Calculated properties

Formula; Symmetry; Case; Theory; Volume per atom [Å³ per atom]; experiment
Mo2ZrS3Te3; P3m1; -; r2SCAN+rVV10; 23.1; -
K2Li2TiTe4; #21; -; r2SCAN+D3(BJ)-ATM; 32.2; -
SiGe; #24; -; DFT-HSE06; 21.4; -
BeCd3Te4; I-42m; -; PET-OMAD-S (machine-learned potential); 30.7; -
WPt2In; #123; -; HSE12s+SOC; 16.2; -
orthorhombic nickel monogermanide; #62; -; r2SCAN+rVV10; 13.1; volume = 13.40 Å³/atom (diffraction)
Ti2NbV2Fe; #12; -; PET-OMat-S (machine-learned potential); 15.3; -
ZrSi2; Cmcm; -; DFT-PBEsol; 16.3; volume = 16.71 Å³/atom (diffraction)
V2Ir3Al; #123; -; DFT-HSE06; 13.4; -
In3Al2NSb4; R3m; -; DFT-r2SCAN; 28.6; -
LiHgSeI; #160; -; DFT-r2SCAN; 30.9; -
Sr2SnPbO6; Cm; -; vdW-DF; 17.2; -
Li2AuSi; #216; -; optB86b-vdW; 13.9; -
SbAl3P4; #156; -; DFT-PBEsol; 22.6; -
ZrRhNiCu; #47; -; DFT-r2SCAN; 14.0; -
Ta3Cr2MoCo3Pt3; P-1; -; PET-OMat-S (machine-learned potential); 14.2; -
Mg7S5SeTe; #160; -; DFT-PBEsol; 18.9; -
Nb2Mo2CN3; P3m1; -; DFT-r2SCAN; 10.5; -
Ge5Si; I-4m2; -; DFT-PBEsol; 22.3; -
SrTa2S4O2; #5; -; DFT-PBEsol; 20.0; -
HfTi3P2; #107; -; DFT-HSE06; 15.3; -
Mo4Cu3Pt; Cmm2; -; PET-OMat-S (machine-learned potential); 14.3; -
AlB2; P6/mmm; -; DFT-PBEsol; 8.5; -
Cs2OsO2Br4; #12; -; DFT-HSE06; 34.7; -
GaPO4 (gallium(III) phosphate); #82; -; SevenNet-0 (machine-learned potential); 15.7; GaPO4 (P3121): volume = 12.60 Å³/atom (173 K, diffraction)
SnGe; #216; (001) plane strained biaxially by +4.5%; DFT-PBEsol; 29.9; -
monoclinic indium orthovanadate; #12; -; r2SCAN+D3(BJ); 13.7; InVO4 (Cmcm): volume = 13.53 Å³/atom (diffraction)
ScAu4; I4/m; -; DFT-PBEsol; 17.2; -
Li3Sn; #225; under 3 GPa; DFT-HSE06; 16.1; -
chalcopyrite silver thioaluminate; -; -; PET-MAD-S 1.6 (machine-learned potential); 21.3; volume = 20.80 Å³/atom (diffraction)
Cs3Ag2Cl2Br3; #139; -; DFT (LDA); 33.3; -
Ta3VPt4; I4/mmm; -; DFT-HSE06; 15.5; -